Computed values

compound & space group & case & measured & functional & atomic volume [Å³ per atom] \\
\hline
Zr3Se2 & I4/mmm & - & - & r2SCAN+rVV10 & 21.6 \\
AsCl2Br & P1 & 8 GPa & - & rVV10 & 22.7 \\
CdZn2O3 & P31m & - & - & r2SCAN+D4 & 13.1 \\
SiTe & Cmc21 & - & - & rev-vdW-DF2 & 28.3 \\
Sc2O2S & P-3m1 & - & Sc2O2S (P63/mmc): volume = 13.43 Å³/atom (diffraction) & LAK & 13.9 \\
Hg4S3Se & P3m1 & - & - & PET-MAD-S 1.6 (machine-learned potential) & 27.0 \\
Rb2Te5 & C2/m & - & - & r2SCAN meta-GGA & 40.4 \\
SrCa2LaNi & P4/mmm & -2.25% biaxial strain in the (100) plane & - & HSE06 hybrid DFT & 35.8 \\
CdZnSSe & P-6m2 & - & - & rev-vdW-DF2 & 20.2 \\
Zr4InB2Se & P-6m2 & - & - & r2SCAN meta-GGA & 18.7 \\
CdZn2STe2 & I-4m2 & uniaxial strain ε = -3% along [001] & - & Stillinger-Weber (force field) & 26.8 \\
CaBeZn2S4 & P3m1 & - & - & PET-OMat-S (machine-learned potential) & 21.1 \\